Task: estimate the r2SCAN meta-GGA result for SrSnO2 (space group C2/c, no. 15).
Answer: magnetic moment per atom 0.00 μB per atom

Task: estimate the r2SCAN meta-GGA result for ScRh3O6 (space group P2/c, no. 13) (non-spin-polarized).
Answer: formation energy from the elements -1.62 eV per atom

Experimentally, HfO2 (P21/c) has a volume of 11.53 Å³/atom (diffraction).
Task: estimate the r²SCAN+U result for hafnia (HfO2) (space group P-31m, no. 162).
Answer: average volume per atom 12.3 Å3/atom

Task: estimate the PET-MAD, harmonic, on a structure that the potential relaxed and DFT didn't result for Zn2Ti2O5 (space group C2/m, no. 12).
Answer: lowest Γ-point optical phonon frequency from a machine-learned potential (negative if imaginary) 22 cm^-1, maximum phonon frequency at Γ from a machine-learned interatomic potential (no NAC) 774 cm^-1, phonon ω_min over cell-doubling q (ML potential, < 0 if imaginary) -25 cm^-1, most negative phonon frequency (MLIP, 0 if no imaginary modes) -25 cm^-1 and upper limit of the phonon spectrum predicted by an ML potential 858 cm^-1

Task: estimate the r2SCAN meta-GGA result for BaZnW2Te6 (space group P-1, no. 2).
Answer: density 6.92 g/cm^3, ΔE vs. competing phases 93 meV atom⁻¹, cohesive energy (E_coh) 3.82 eV per atom and Fermi-level density of states 0.30 per eV per atom

Task: estimate the r2SCAN meta-GGA result for MnRhB (space group Amm2, no. 38).
Answer: bulk elastic modulus 203 GPa

Task: estimate the r²SCAN+rVV10 result for Fe2SeS2 (space group Cc, no. 9).
Answer: largest atomic magnetic moment 3.37 μB, magnetization 0.00 T and energy of the lowest non-ferromagnetic order relative to the ferromagnetic state -500 meV per magnetic atom

Task: estimate the a test of r²SCAN+U's magnetic order (no splitting calculated) result for Cu2Ni5O8 (space group I4/m, no. 87) (remark: not an altermagnet).
Answer: average altermagnetic spin splitting (HSE06) 0.000 eV

Task: estimate the the learned potential PET-OMATPES, at its own relaxed structure and not DFT's result for TaCoB2 (space group Pnma, no. 62).
Answer: volume V after geometry optimisation with a machine-learned force field 9.44 Å3/atom, formation energy from a machine learning potential at its own optimized geometries -0.639 eV per atom and ML-potential decomposition energy (negative if stable, all structures relaxed with the same potential) -16 meV atom⁻¹

Task: estimate the r2SCAN meta-GGA result for In3O4 (space group Immm).
Answer: formation energy from the elements -1.59 eV per atom

Task: estimate the r²SCAN+U result for NiW2O6 (space group P4_2/mnm, no. 136).
Answer: magnetic moment per atom 0.00 μB per atom

Q: What does r²SCAN+rVV10 give for spinel MgAl2Se4?
A: The density is 4.24 g/cm^3, the ΔE vs. competing phases is 33 meV atom⁻¹ and the cohesive energy (E_coh) is 3.99 eV per atom.